DFT results

Measurements on bulk Sb2SeTe2 (R-3m) find a band gap of 0.34 eV (296 K, optical transmission). Within HSE12s, a sheet of Sb2SeTe2 (P21/m) (3 layers) is found to have a theoretical min. direct gap of 0.691 eV.
The (0001) surface of SrAg2S2 (P-3m1) (13.8 Å film) was studied in HLE17, where its conduction band minimum below the vacuum level equals 3.87 eV.
Within DFT-PBEsol, a Ge substitutional on C (Ge_C) (next to 6 Sc) in YScCSe (P-3m1, no. 164) (sublattice concentration 1/8) is found to have a D(E) averaged from about 0.4 eV below to about 0.4 eV above EF of 0.176 states/eV per atom.
Within DFT (r2SCAN), Ba2SrInO (P4/mmm) is found to have a lattice parameter along the a axis of 5.571 Å and a cell parameter along the c axis of 5.106 Å.
Within hybrid DFT (HSE06), the (110) surface of Ni2AgCuIn8 (P422) (4.6 Å film) is found to have a WF of 4.12 eV.
Within hybrid DFT (HSE06), a (110) slab of ZrNi5Al4 (P4/mmm, no. 123) (film thickness 8.2 Å) is found to have a theoretical energy gap of 0.00 eV.
Within DFT (r2SCAN), a neutral Hf-site vacancy (V_Hf) (site 3 of 3) in Hf3ZrSb2As2 (P3m1, no. 156) (calculated in a cell of 32 atoms) is found to have an average outward breathing displacement of the defect's nearest neighbours of -0.070 Å and a largest displacement magnitude among host-lattice atoms of 0.084 Å.
A neutral O-site vacancy (V_O) (next to 2 Cr and 4 Mg) in Mg6CrNiO8 (P4/mmm, no. 123) (calculated in a cell of 32 atoms) was studied in DFT-PBEsol, where its D(E) averaged from about 0.4 eV below to about 0.4 eV above EF equals 0.159 states/eV per atom, its near-EF spin polarization equals -31.80 %, its total spin magnetic moment of the cell equals 9.361 μB and its maximum local spin moment equals 2.858 μB.
FeOBr (P2/c, no. 13) was studied in rVV10, where its lattice parameter along the a axis equals 3.518 Å, its b equals 8.304 Å and its cell parameter along the c axis equals 5.050 Å.
An Ag substitutional on Ir (Ag_Ir) in Ca2Ir2GaAl (C2/c, no. 15) (sublattice concentration 1/8) was studied in DFT-PBEsol (remark: doubtful), where its substitutional energy equals 0.76 eV.
Ti3VO8 (Immm, no. 71) was studied in GAM, where its net magnetization equals 0.08 Bohr magnetons per atom.
The (001) surface of Zr2Ti2C3 (C2/m) (5.3 Å film) was studied in DFT (r2SCAN), where its surface formation energy equals 2.19 J/m2.
Measurements on ZnTe (P63mc) find a band gap of 2.3 eV (nanostructure, micro-photoluminescence of single nanowires at room temperature). A Fe substitutional on Zn (Fe_Zn) in wurtzite ZnTe (P6_3mc, no. 186) (5.56% Fe substitution) was studied in CAM-B3LYP (remark: doubtful), where its theoretical largest energy gap near the Fermi level equals 4.877 eV.
A (111) slab of L12 NbRh3 (film thickness 8.9 Å) was studied in DFT (LDA), where its D(E) averaged from about 0.2 eV below to about 0.2 eV above EF equals 1.079 states/eV per atom.
Within BEEF-vdW, Pb substituting for Mn in MnCo2Al (Fm-3m) (1 in 8) is found to have a substitutional energy of 2.79 eV.
Within TM, Ti2Mo2Ru (I4/mmm) is found to have a D(E) averaged from about 0.4 eV below to about 0.4 eV above EF of 0.560 states/eV per atom.
Within DFT-PBEsol, a Si substitutional on As (Si_As) (9-fold site) in YRu6As4 (P-6m2, no. 187) (sublattice concentration 1/12) is found to have a substitutional energy of -0.93 eV.
Within DFT-PBEsol, MgLa2Al (Fm-3m, no. 225) is found to have a formation enthalpy of -0.23 eV per atom.
Neutral O at an interstitial site (O_i) in Si (C2/m, no. 12) (54-atom host supercell, chemical potentials taken from the elemental phases) was studied in optB88-vdW (remark: doubtful: it includes the strain energy of another functional's geometry), where its formation enthalpy equals -3.40 eV.
A neutral Rh antisite on the Mg site (Rh_Mg) in MgRh2PdB (P4/mmm, no. 123) (calculated in a cell of 30 atoms) was studied in DFT (r2SCAN), where its average outward breathing displacement of the defect's nearest neighbours equals -0.073 Å and its largest displacement magnitude among host-lattice atoms equals 0.259 Å.
Within DFT (r2SCAN), Ti5In (Amm2, no. 38) is found to have a formation enthalpy of -0.06 eV per atom.
Within hybrid DFT (HSE06), Ta3Nb3W2C4 (P3m1, no. 156) is found to have a D(E) averaged from about 0.4 eV below to about 0.4 eV above EF of 0.289 states/eV per atom.
Within HISS, a neutral Sb antisite on the In site (Sb_In) in a sheet of InSbSe3 (calculated in a cell of 35 atoms) (remark: doubtful) is found to have a conduction band minimum below the vacuum level of 4.40 eV.
Within DFT (r2SCAN), a thin film exposing the (110) face of Pd4AuCu (around 12 angstroms thick, outermost gold swapped out for lithium) is found to have a D(E) averaged from about 0.2 eV below to about 0.2 eV above EF of 1.153 states/eV per atom.
A Sn substitutional on In (Sn_In) in SrMg5In2 (Immm, no. 71) (sublattice concentration 1/6) was studied in hybrid DFT (HSE06) (remark: doubtful: it includes the strain energy of another functional's geometry), where its substitutional energy equals -0.39 eV.
CdBr2 (R-3m, no. 166) was studied in rVV10, where its me* equals 0.24 m_e.
Sr2CdO3 (Immm, no. 71) was studied in MACE-MPA-0 (machine-learned potential), where its lowest Γ-point phonon frequency excluding acoustic modes (imaginary reported as negative) equals 88.32 cm^-1.
Within r²SCAN+D3(BJ), a Br substitutional on Se (Br_Se) (next to 3 Pt) in Pt3NiSe8 (R-3m, no. 166) (sublattice concentration 1/32) is found to have a lattice parameter along the a axis of 7.285 Å, a cell parameter along the c axis of 17.08 Å, an average distance from the dopant site to its 3 nearest neighbors of 2.615 Å and a change in average atomic volume of 0.361 %.
Within DFT (LDA), NbCl3Br (C2/m) is found to have a bulk modulus K of 33 GPa.
The (100) surface of MnFe7 (Cmmm) (5.6 Å film) was studied in DFT (r2SCAN), where its D(E) averaged from about 0.2 eV below to about 0.2 eV above EF equals 0.726 states/eV per atom, its near-EF spin polarization equals -63.06 % and its maximum local spin moment equals 4.210 μB.
Sr2FeReO6 (I4/m) was studied in DFT (r2SCAN) (remark: doubtful), where its volume equals 12.2 Å³ per atom.
Within SCAN+rVV10, a Cr substitutional on Mg (Cr_Mg) in anti-bixbyite Mg3N2 (sublattice concentration 1/24) is found to have a total spin magnetic moment of the cell of 4 μB and a maximum local spin moment of 3.381 μB.